DFT results

We ran DFT-PBEsol on Ga4As3N (P-43m) and found that its average volume per atom is 19.4 A^3/atom.
We ran PET-OMat-S (machine-learned potential) on beta-Li3N (P63/mmc) and found that its average volume per atom is 8.6 A^3/atom. Experimentally, Li3N (P6/mmm) has a volume of 11.36 Å³/atom (diffraction).
When B32 LiCd is calculated with DFT (r2SCAN), the average volume per atom is 18.6 A^3/atom.
When rhombohedral TiMoC (R3m) is calculated with DFT-PBEsol, the average volume per atom is 12.4 A^3/atom.
We ran DFT-PBEsol on rhombohedral Y2C (diyttrium carbide) (R-3m) (uniaxial strain ∥ [0001]: +3%) and found that its average volume per atom is 22.8 A^3/atom. In the lab, unstrained Y2C (R-3m) shows a volume of 22.71 Å³/atom (diffraction).
When wurtzite cadmium telluride (P6_3mc) is calculated with Stillinger-Weber (force field), the average volume per atom is 34.0 A^3/atom. When CdTe (F-43m) is measured, the volume is 34.01 Å³/atom (diffraction).
When tetragonal ZrSnO4 (I4_1/amd) is calculated with DFT-PBEsol, the average volume per atom is 13.1 A^3/atom.
We ran DFT-PBEsol on AlB2-type VB2 (P6/mmm) and found that its average volume per atom is 7.7 A^3/atom. In the lab, it shows a volume of 7.82 Å³/atom (diffraction).
We ran DFT (LDA) on half-Heusler ScNiBi and found that its average volume per atom is 18.9 A^3/atom.
We ran DFT-PBEsol on rock-salt potassium iodide and found that its average volume per atom is 43.1 A^3/atom. In experiments on it, the volume is 44.09 Å³/atom (diffraction).
We ran rSCAN on hexagonal ZnSe (zinc selenide) (P6_3/mmc) and found that its average volume per atom is 18.9 A^3/atom. Measurements on ZnSe (F-43m) find a volume of 22.55 Å³/atom (diffraction).
When rock-salt SrTe (Fm-3m) (at 1 GPa) is calculated with PET-OMAD-S (machine-learned potential), the average volume per atom is 35.0 A^3/atom.
When cubic Cs2NiF6 (cesium hexafluoronickelate(IV)) (Fm-3m) is calculated with LAK, the average volume per atom is 19.2 A^3/atom.
When tetragonal BAlN2 (P-4m2) is calculated with DFT-PBEsol, the average volume per atom is 8.1 A^3/atom.
We ran PET-OMAD-S (machine-learned potential) on cubic Zr3ScRu4 (Im-3m) and found that its average volume per atom is 16.6 A^3/atom.
When rhombohedral LiO3Br (R3m) is calculated with PBE+D3, the average volume per atom is 16.1 A^3/atom.
We ran PET-OMat-S (machine-learned potential) on ZrTiC2 (P4/nmm) (2 + 2 superlattice) and found that its average volume per atom is 11.7 A^3/atom.
We ran DFT (LDA) on breithauptite (NiSb) (P63/mmc) (+3% uniaxial strain along [0001]) and found that its average volume per atom is 16.5 A^3/atom. Measurements on unstrained NiSb (P63/mmc) find a volume of 17.22 Å³/atom (diffraction).
We ran SevenNet-0 (machine-learned potential) on hexagonal TiW2CN2 (P-6m2) and found that its average volume per atom is 10.3 A^3/atom.
When rhombohedral InAlN2 (R3m) is calculated with DFT-PBEsol, the average volume per atom is 12.9 A^3/atom.
We ran GFN1-xTB (tight binding) on rhombohedral GaAlAs2 (R-3m) and found that its average volume per atom is 18.1 A^3/atom.
We ran PET-OMAD-S (machine-learned potential) on cubic CuAl (P2_13) and found that its average volume per atom is 13.3 A^3/atom. Experimentally, CuAl (C2/m) has a volume of 14.03 Å³/atom (diffraction).
We ran PBE+D3 on rock-salt magnesium sulfide and found that its average volume per atom is 17.5 A^3/atom. In experiments on it, the volume is 17.61 Å³/atom (diffraction).
When trigonal AlBPSb (P3m1) is calculated with DFT (LDA), the average volume per atom is 19.1 A^3/atom.
When hexagonal ScP2 (P6/mmm) is calculated with revPBE, the average volume per atom is 17.1 A^3/atom.
We ran PBE+D3(BJ) on GaBNAs (P-6m2) (+0.5% biaxial strain in the (0001) plane) and found that its average volume per atom is 15.8 A^3/atom.
When BaCu2Se2 (I4/mmm) (-1.5% biaxial strain in the (001) plane) is calculated with MACE-MPA-0 (machine-learned potential), the average volume per atom is 22.0 A^3/atom. Experiment gives unstrained BaCu2Se2 (I4/mmm) a volume of 21.52 Å³/atom (diffraction).
We ran DFT-PBE on IrPd (P4/mmm) and found that its average volume per atom is 14.8 A^3/atom.
We ran DFT-PBE on cubic Na3LiH4 (Pm-3m) and found that its average volume per atom is 12.8 A^3/atom.
When alpha-quartz SiO2 (P3121) (+1.5% biaxial strain in the (0001) plane) is calculated with DFT-PBEsol, the average volume per atom is 13.3 A^3/atom. Experimentally, unstrained SiO2 (P3221) has a volume of 12.55 Å³/atom (diffraction).
When antifluorite lithium sulfide (uniaxial strain ∥ [111]: -2%) is calculated with DFT-PBE, the average volume per atom is 15.3 A^3/atom. As measured, unstrained Li2S (Fm-3m) has a volume of 15.62 Å³/atom (diffraction).
When beta-lithium aluminide is calculated with PET-MAD-S 1.6 (machine-learned potential), the average volume per atom is 15.9 A^3/atom.